Computed values

Crystal  Space group  Case  Functional  Volume [Å³/atom]  experiment
orthorhombic copper cadmium zinc oxide (CuCd2ZnO4)  No. 38  -  PBEsol  13.1  -
Cu  Fm-3m  -  LDA  11.1  volume 11.81 Å³/atom (diffraction)
tetragonal yttrium scandium gallium nitride (YSc2GaN4)  No. 139  -  revPBE  12.3  -
SiGe5  I-4m2  at 1.5 GPa  PET-OMAD-S (machine-learned potential)  21.8  -
GeSi4  R3m  +3% uniaxial strain along [0001]  PBEsol  20.9  -
hexagonal intermetallic AgAl  No. 187  -  TPSS  16.4  AgAl (R-3m): volume 17.18 Å³/atom (diffraction)
trigonal In2SeS  No. 164  -  MACE-MPA-0+D3(BJ) (machine-learned potential)  28.8  -
Ag4Cu3In3  Amm2  at 10 GPa  PBEsol  15.5  -
monoclinic cadmium zinc oxide (CdZn5O6)  No. 8  -  MACE-MPA-0 (machine-learned potential)  13.1  -
Ba3SrMo4O16  P1  +1.5% biaxial strain in the (010) plane  PBEsol  16.1  -
CdI2-type tin diselenide  -  +3% biaxial strain in the (0001) plane  SevenNet-0+D3(BJ) (machine-learned potential)  25.5  unstrained SnSe2 (P-3m1): volume 25.64 Å³/atom (diffraction)
tetragonal HfO2 (hafnium oxide)  No. 137  at 8 GPa  PBE  10.9  HfO2 (P21/c) at ambient pressure: volume 11.53 Å³/atom (diffraction)